## WMoS2Se2 (Pm), -0.5% biaxial strain in the (001) plane
HSE06@PBE results
theoretical energy gap: 1.20 eV
expt.: WMoS2Se2 (alloy, P63/mmc): optical gap 1.74 eV (nanostructure, UV-Vis absorbance)

## NiCl2 (Fm-3m, cubic)
vdW-DF-cx results
Fermi-surface average of v_F: 1.708 10⁵ m/s
max. atomic spin moment m_s: 1.371 μB
total energy with respect to the R-3m structure: 530.2 meV per atom
expt.: NiCl2 (R-3m): ordered moment 2.11 μB (for Ni)

## YS (Fm-3m, cubic), same cell size and shape as LaS
DFT-PBEsol results
average nearest-neighbor distance: 2.904 Å
avg. NN distance at the Y site (6 neighbors): 2.904 Å

## YPtSb (F-43m)
SevenNet-l3i5 (machine-learned potential) results
arithmetic mean of the Voigt and Reuss shear moduli: 37.52 GPa
isotropic Young's modulus in the Voigt–Reuss–Hill (VRH) scheme: 100.0 GPa
elastic modulus C11: 147.0 GPa
elastic modulus C12: 76.02 GPa
elastic modulus C44: 38.93 GPa
polycrystalline Poisson's ratio ν (Hill average): 0.333

## ordered MgMnS0.5Se0.5Te (P4mm, tetragonal)
DFT (LDA) results
remark: not the ground state
theoretical energy gap: 0.00 eV

## ZrTi2TaSi8 (C222, orthorhombic)
WC results
remark: doubtful: it includes the strain energy of another functional's geometry
enthalpy of formation: -0.60 eV per atom

## AlN, +2.4% isotropic strain within the (0001) plane
GW (G0W0@PBE) results
theoretical energy gap: 5.28 eV
expt.: unstrained AlN (P63mc): band gap 6.02 eV

## SbVSe4 (P-6m2, hexagonal), -1% isotropic strain within the (0001) plane
PBE+D3(BJ) results
density of states N(E) averaged over approximately E_F ± 0.2 eV: 0.416 states/eV per atom
spin polarization near the Fermi level: -26.09 %
max. atomic spin moment m_s: 0.952 μB
E_strained − E_unstrained: 2.081 meV per atom
mean in-plane stress (negative in compression): -1.300 GPa